{"compound": "BiSbS3", "space_group": "P21/m", "system": "sheet, 3 layers", "method": "HSE06@PBE", "electron affinity (EA) [eV]": 5.01}
{"compound": "AlAu2Mn", "space_group": "Fm-3m", "system": "(110)-oriented surface, slab thickness = 6.8 Å", "method": "RPBE", "DOS within ~0.2 eV of E_F [states/eV per atom]": 0.488, "DOS spin polarization near E_F [%]": -17.16, "maximum spin magnetic moment on a single atom [Bohr magnetons]": 4.049}
{"compound": "TaSe2", "space_group": "P6_3/mmc", "system": "nanosheet, 5-layer", "method": "PBE+D3(BJ)", "cleaving energy [J/m²]": 0.58}
{"compound": "Ga2InN3", "space_group": "Cmc2_1", "system": "(100)-oriented surface, slab thickness = 10.0 Å", "method": "HSE06@PBE", "electron affinity (EA) [eV]": 4.68}
{"compound": "Pb2Pd", "space_group": "I4/mcm", "system": "Pt incorporated on the Pd sublattice (PtPd), 12.5% Pt doping", "method": "DFT (r2SCAN)", "DOS within ~0.4 eV of E_F [states/eV per atom]": 0.444}
{"compound": "Ge2SSe", "space_group": "P21/m", "system": "sheet, 3 layers", "experimental value": "Ge2SSe (alloy, Pnma): ionisation energy 5.6 eV (XPS)", "method": "HSE06@PBE", "ionization energy [eV]": 5.02}
{"compound": "K2S", "space_group": "Fm-3m", "system": "(111)-oriented surface, slab thickness = 4.2 Å", "method": "TPSS", "electron affinity (EA) [eV]": 1.02}
{"compound": "Al3Ga2InAs3P3", "space_group": "P1", "method": "DFT (PBEsol)", "cell volume per atom [Å^3/atom]": 22.3}
{"compound": "AlAgTe2", "space_group": "R-3m", "system": "(11-20)-oriented surface, slab thickness = 6.1 Å", "method": "DFT (r2SCAN)", "DOS within ~0.2 eV of E_F [states/eV per atom]": 0.233}
{"compound": "CoLaSi", "space_group": "P4/nmm", "system": "(100)-oriented surface, slab thickness = 10.1 Å", "method": "SevenNet-0 (machine-learned potential)", "surface energy [J/m²]": 1.01}
{"compound": "AlInCu2O4", "space_group": "C2/m", "method": "DFT (PBEsol)", "min. optical phonon freq. at Γ (imag. as negative) [cm^-1]": 105.2}
{"compound": "PdTiMoS6", "space_group": "Cm", "system": "sheet, 2 layers", "method": "r2SCAN+rVV10", "DOS within ~0.2 eV of E_F [states/eV per atom]": 0.201}
{"compound": "NiTiSi2", "space_group": "P4/mmm", "system": "neutral Ni vacancy (VNi), 32-atom cell, μ_i = μ_i(pure element)", "method": "DFT (LDA)", "energy of formation [eV]": 0.99}
{"compound": "Al2GaPAs2", "space_group": "I-4m2", "method": "DFT (r2SCAN)", "remark": "doubtful", "conduction-band effective mass [m_e]": 0.23}
{"compound": "CrCuO2", "space_group": "C2/m", "system": "neutral Cu vacancy (VCu), 32-atom supercell", "method": "PW91", "remark": "doubtful: the moment doesn't fit the electron count, so bands are partly filled on this k-mesh", "cell spin magnetic moment [Bohr magnetons]": 0.827, "maximum spin magnetic moment on a single atom [Bohr magnetons]": 2.598}
{"compound": "MoSeS", "space_group": "C2/m", "system": "nanosheet, 2-layer", "method": "PET-OMAD-S+D3(BJ) (machine-learned potential)", "cleaving energy [J/m²]": 0.90}